First-principles data

2H-WSe2 | PBE+D3 (remark: the highest polar mode's) | ωTO(Γ): 302 cm⁻¹
wulfenite (PbMoO4) in I41/a, on the r2SCAN structure | G0W0@HSE06 | calculated VBM–CBM gap: 4.63 eV
B3 BeS | B3LYP | calculated VBM–CBM gap: 4.77 eV [experimental value: band gap 5.5 eV]
ZnAs2 (zinc arsenide) in #14 | revPBE | formation energy: -0.14 eV/atom [experimental value: formation enthalpy -7.6 kcal/mol (298 K)]
perovskite KCuF3 in #140 | BEEF-vdW (remark: without LO-TO splitting) | top zone-centre optical mode: 444 cm⁻¹
zinc-blende CdS in F-43m | r2SCAN+D3 | G (polycrystalline average): 16.5 GPa | E (polycrystalline average): 45.5 GPa | ν (polycrystalline): 0.379 | elastic modulus C11: 74.4 GPa | elastic modulus C12: 57.0 GPa | elastic modulus C13: 57.0 GPa [experimental value: CdS (P63mc): shear modulus 15 GPa, Young's modulus 41 GPa (polycrystal, 298 K), Poisson's ratio 0.38]
LiMnPO4 in #62 | revPBE+D3 (remark: D3 may have made this false) | lattice parameter along the a axis: 10.367 Å | unit-cell parameter b: 6.086 Å | unit cell dimension c: 4.721 Å [experimental value: a = 10.419, b = 6.088, c = 4.73 Å (150 K, four-circle X-ray diffraction, on the paper's own axes)]
InBr in Cmcm | revTPSS | calculated minimum direct energy gap: 1.17 eV [experimental value: smallest direct gap 2.33 eV (2 K, polarised reflection)]
SbTeI in #12, on the r2SCAN+rVV10 structure | G0W0@r2SCAN, plus r2SCAN's shift by spin-orbit coupling | calculated VBM–CBM gap: 1.28 eV [experimental value: SbTeI (phase not stated): optical gap 1.28 eV (in the basal plane, E perpendicular to c)]
chalcopyrite AgGaSe2 | SCAN | calculated minimum direct energy gap: 0.68 eV [experimental value: band gap 1.8 eV]
perovskite GdMnO3 | vdW-DF-cx | lattice parameter along the a axis: 5.617 Å | unit-cell parameter b: 7.573 Å | unit cell dimension c: 5.291 Å [experimental value: a = 5.866, b = 7.431, c = 5.318 Å (diffraction, on the paper's own axes)]
CsSnI3 (cesium tin iodide) in #62 | B3LYP (remark: it relaxed far from the starting structure) | lattice parameter along the a axis: 9.109 Å | unit-cell parameter b: 12.701 Å | unit cell dimension c: 8.845 Å [experimental value: a = 10.35, b = 4.763, c = 17.684 Å (300 K, diffraction, on the paper's own axes)]
Fe3P in I-4 | PBEsol, at 300 K with vibrations, on the crystal relaxed again in that | volume: 10.8 A^3/atom
orthorhombic GdAlO3 | PBE+D3 | spin magnetic moment of Gd: 6.80 μ_B [experimental value: ordered moment 6.1 μB (for Gd, below 0.83 of the Néel temperature, neutron diffraction)]
MgAl2O4 spinel | vdW-DF3-opt2 | volume: 9.6 A^3/atom [experimental value: volume 9.87 Å³/atom (diffraction)]
orthorhombic TbMnO3 | GGA-PBEsol | ion-clamped dielectric constant: 10.1 [experimental value: electronic permittivity 5.4 (orthorhombic perovskite, single crystal, along c, fit to infrared reflectivity)]
orthorhombic perovskite NaOsO3 | revPBE (remark: in its own antiferromagnetic order) | magnetic moment: 0.00 Bohr magnetons per atom
delafossite AgInO2 in R-3m | HSEsol | volume: 14.3 A^3/atom [experimental value: volume 14.63 Å³/atom (diffraction)]
KV2O4(IO3)3 in #46 | GGA-PBE | formation energy: -1.19 eV/atom
AlB2-type CrB2 in P6/mmm | r2SCAN+rVV10 | lattice parameter along the a axis: 2.961 Å | unit cell dimension c: 3.072 Å [experimental value: a = 2.969, c = 3.066 Å (θ, AlB2 type)]
C15 TaV2 in Fd-3m | GGA-PBEsol | formation energy: -0.11 eV/atom
NiAs-type PtSn in P63/mmc | rev-vdW-DF2 | lattice parameter along the a axis: 4.156 Å | unit cell dimension c: 5.491 Å [experimental value: a = 4.111, c = 5.439 Å (NiAs type (B8), X-ray diffraction)]
Ba3Bi2TeO9 in #165 | vdW-DF-cx | volume: 16.4 A^3/atom [experimental value: volume 16.41 Å³/atom (diffraction)]
Tl-2212 (Tl2Ba2CaCu2O8) | MS2 | volume: 14.8 A^3/atom [experimental value: volume 14.52 Å³/atom (diffraction)]